Task: estimate the GGA-PBE result for GaSn4 (Ccce) (remark: doubtful).
Answer: electronic DOS in a window of about ±0.2 eV centered on the Fermi energy 0.551 states/eV per atom

Task: estimate the GGA-PBE result for cubic intermetallic AgPdAl$_2$ (Fm-3m, no. 225).
Answer: c$_{44}$ 67.08 GPa and Poisson's ratio (Hill) 0.372

Q: What does r²SCAN give for B2 NiAl (Pm-3m, no. 221)?
A: The cell volume per atom is 11.7 Å^3/atom.
When it is measured, the volume is 11.96 Å³/atom (diffraction).

Q: What does GGA-PBEsol give for V2WTiO8 (Pm) (on the lattice of Hf2WTiO8)?
A: The avg. NN distance r$_{NN}$ is 1.922 angstrom and the ⟨d⟩ from the V site to its 6 NNs is 2.050 angstrom.

Task: estimate the LDA result for zincblende GaAs (+4.5% uniaxial strain along [110]).
Answer: cell volume per atom 23.0 Å^3/atom
Experimentally, unstrained GaAs (F-43m) has a volume of 22.59 Å³/atom (diffraction).

Q: What does r²SCAN give for TaTi2VO8 (Pmmm)?
A: The electronic DOS in a window of about ±0.4 eV centered on the Fermi energy is 0.314 states/eV per atom, the spin polarization around the Fermi energy is 69.80 % and the maximum local spin moment is 1.591 μB.

Q: What does r²SCAN give for hexagonal intermetallic LaCu$_3$Pt$_2$ (P6/mmm, no. 191) (+1.6% uniaxial strain along [1-100])?
A: The cell volume per atom is 16.9 Å^3/atom.

Q: What does PET-OMat-S (machine-learned potential) give for orthorhombic intermetallic MnFe$_2$Pd$_3$Ni$_6$ (Pmm2, no. 25) (+0.8% biaxial strain in the (001) plane)?
A: The cell volume per atom is 12.5 Å^3/atom.

Q: What does GGA-PBE give for tetragonal PbSnO$_2$Se (I4mm, no. 107)?
A: The cell volume per atom is 19.0 Å^3/atom.

Task: estimate the PET-OMat-S (machine-learned potential) result for tetragonal Cr$_2$Cu$_2$C (chromium copper carbide) (P4/mmm, no. 123) (remark: not the ground state).
Answer: cell volume per atom 11.7 Å^3/atom

Q: What does GGA-PBEsol give for Cs2TeI6 (Fm-3m) (+1% uniaxial strain along [111])?
A: The E$_{strain}$ is 0.234 meV per atom and the σ$_{uniaxial}$ (tensile > 0) is 0.180 GPa.

Q: What does LDA give for tetragonal InSc$_2$AlN$_4$ (indium scandium aluminum nitride) (P-4m2, no. 115) (+0.75% biaxial strain in the (001) plane)?
A: The cell volume per atom is 13.2 Å^3/atom.

Task: estimate the vdW-DF2 result for rorisite (CaFCl) (P4/nmm, no. 129) (remark: without LO-TO splitting).
Answer: highest optical phonon frequency at Γ 332 cm-1

Task: estimate the PBE+U result for Ba3Mn2O5 (Immm).
Answer: magnetization M 0.91 μB per atom

Task: estimate the PBE+D3(BJ) result for trigonal ordered MoS$_{1.5}$Se$_{0.5}$ (P-3m1, no. 164) (+1% biaxial strain in the (0001) plane).
Answer: lattice parameter a 3.211 angstrom, cell parameter along the c axis 24.40 angstrom, density 5.596 g/cm3, avg. NN distance r$_{NN}$ 2.428 angstrom, distance from molybdenum to the closest atom in its first coordination shell 2.404 angstrom and maximum first-shell bond length around molybdenum 2.523 angstrom

Task: estimate the rVV10 result for orthorhombic Ta$_3$CN$_2$ (Amm2, no. 38).
Answer: electronic DOS in a window of about ±0.4 eV centered on the Fermi energy 0.253 states/eV per atom

Q: What does GGA-PBEsol give for hexagonal MnFeGe (manganese iron germanide) (P6$_3$/mmc, no. 194) (+1% biaxial strain in the (0001) plane)?
A: The electronic DOS in a window of about ±0.2 eV centered on the Fermi energy is 0.817 states/eV per atom, the spin polarization around the Fermi energy is 1.17 %, the maximum local spin moment is 2.256 μB, the E$_{strain}$ is 3.715 meV per atom and the mean in-plane stress σ$_∥$ (positive = tensile) is 4.902 GPa.

Q: What does GFN1-xTB (tight binding) give for SiGe9 (Imm2) (-1% biaxial strain in the (100) plane)?
A: The calculated E$_{gap}$ is 0.00 eV.

Q: What does GGA-PBE give for rhombohedral Y$_3$In$_2$N$_5$ (yttrium indium nitride) (R-3m, no. 166) (remark: doubtful: it includes the strain energy of another functional's geometry)?
A: The formation energy is -0.91 eV per atom.

Task: estimate the SevenNet-0+D3(BJ) (machine-learned potential) result for K2TaNbO6 (Fm-3m).
Answer: cell volume per atom 13.0 Å^3/atom

Task: estimate the PET-MAD-S 1.6 (machine-learned potential) result for Au2CuSn3 (C2/m) (+1% biaxial strain in the (001) plane).
Answer: E$_{strain}$ 1.349 meV per atom and mean in-plane stress σ$_∥$ (positive = tensile) 0.999 GPa

Task: estimate the GGA-PBEsol result for tetragonal Sr$_3$GaNbO$_7$ (strontium gallium niobium oxide) (I4mm, no. 107) (-1% biaxial strain in the (001) plane).
Answer: lattice parameter a 3.885 angstrom, cell parameter along the c axis 21.18 angstrom, density 5.584 g/cm3, avg. NN distance r$_{NN}$ 2.082 angstrom, distance from gallium to the closest atom in its first coordination shell 1.930 angstrom and maximum first-shell bond length around gallium 1.958 angstrom

Task: estimate the r²SCAN result for gamma-MoC (P-6m2, no. 187).
Answer: cell volume per atom 10.4 Å^3/atom

Q: What does rigid-ion Morse (force field) give for anatase-type SnO2 (I41/amd) (-2% uniaxial strain along [110])?
A: The cell volume per atom is 13.2 Å^3/atom.
Measurements on unstrained SnO2 (P42/mnm) find a volume of 11.92 Å³/atom (diffraction).

Q: What does RPBE give for Ge2Au2Te5 (P-3m1) (remark: doubtful: it includes the strain energy of another functional's geometry)?
A: The formation energy is 0.01 eV per atom.

Q: What does optB86b-vdW give for α-CsPbCl$_3$ (remark: doubtful: it includes the strain energy of another functional's geometry)?
A: The formation energy is -1.70 eV per atom.

Q: What does r²SCAN give for trigonal intermetallic PtFe$_5$ (P-3m1, no. 164) (remark: doubtful: it includes the strain energy of another functional's geometry)?
A: The formation energy is 0.02 eV per atom.

Task: estimate the TPSS result for rhombohedral AlVGe$_2$ (aluminum vanadium germanide) (R3m, no. 160) (at 5 GPa).
Answer: average Fermi velocity 2.377 10⁵ m/s

Task: estimate the r²SCAN result for a 2D sheet of CuZn$_2$I$_6$ (copper zinc iodide) (on the lattice of CuNi2I6).
Answer: valence band maximum below the vacuum level 5.73 eV

Task: estimate the GGA-PBEsol result for rhombohedral Na$_2$TaNbO$_6$ (sodium tantalum niobium oxide) (R3, no. 146) (remark: doubtful).
Answer: orientationally averaged effective hole mass (harmonic average) 4.610 m_0

Q: What does r2SCAN+rVV10 give for trigonal VSn$_2$Se$_6$ (vanadium tin selenide) (P-3m1, no. 164)?
A: The magnetization M is 0.13 μB per atom.

Q: What does RPBE give for cubic PbHfO$_3$ (remark: doubtful)?
A: The orientationally averaged effective hole mass (harmonic average) is 1.753 m_0.